According to PET-MAD-S 1.6 (machine-learned potential), In2GeSTe2 [#156] (remark: without LO-TO splitting) has a highest zone-center phonon frequency of 207 cm-1.
According to PET-OMat-S (machine-learned potential), WIr5Al4 [#123] (remark: without LO-TO splitting) has a highest zone-center phonon frequency of 432 cm-1.
According to r2SCAN meta-GGA, Fe4Co3PtB4 [#38] has a density of states within about 0.4 eV of the Fermi level of 0.511 states/eV per atom, a spin polarisation near the Fermi level of -50.84 % and a largest spin moment on one atom of 2.610 μB.
According to HISS, Fe2PdAl2B2 [Cmmm] (-1.6% biaxial strain in the (001) plane) has a calculated band gap of 0.0 eV.
According to HSE06+BSE, HfZrTiO6 [#107] has a refractive index at 589 nm with excitons of 2.545.
According to GGA-PBEsol, CrAg3Te4 [#215] has a volume of 32 Å³/atom.
According to r2SCAN meta-GGA, Mg6Co4ZnCdSi4 [Cm] has a mean distance from the Co site to its 3 nearest neighbours of 2.303 Å.
According to GGA-PBEsol, MnPtPdNi5 [P4/mmm] has a density of states within about 0.2 eV of the Fermi level of 1.475 states/eV per atom, a spin polarisation near the Fermi level of -23.85 %, a largest spin moment on one atom of 3.107 μB and an orbital moment of the most magnetic element of 0.006 μB.
According to r²SCAN+D3(BJ), O2BrF [#9] has a calculated smallest direct gap of 3.027 eV.
According to rev-vdW-DF2, carbon ditelluride [#205] has a mean electron effective mass of 2.15 m_e.
At the HSE06 hybrid DFT level, cubic antiperovskite Ca3GeO [Pm-3m] (at 4 GPa) shows a lattice constant a of 4.635 Å, a density of 3.484 g/cm³, a mean distance to the nearest neighbour of 2.509 Å, a shortest distance from O to its first shell of neighbours of 2.317 Å, a longest distance from O to its first shell of neighbours of 2.317 Å and a change in volume of -5.515 %. In the lab, Ca3GeO (Pm-3m) at ambient pressure shows a = 4.728 Å (diffraction).
At the GGA-PBEsol level, ScTi2VO6 [#146] (remark: doubtful) shows a volume of 10 Å³/atom.
According to GGA-PBEsol, CrRuFeAl [#216] has a net magnetic moment of 0.2 μB/atom.
At the HISS+SOC level, TaTiCo3Cu [#160] (+2.4% axial strain along [0001] at fixed cross-section) shows a density of states within about 0.2 eV of the Fermi level of 0.570 states/eV per atom, an energy relative to the unstrained cell of 8.282 meV/atom and a uniaxial stress, positive in tension of 8.548 GPa.
According to SevenNet-l3i5 (machine-learned potential), SrCaLu4O8 [#38] has a formation energy of -3.4 eV/atom.
At the PET-OMat-S (machine-learned potential) level, MnIr3Al2 [#164] shows a formation energy of -0.7 eV/atom.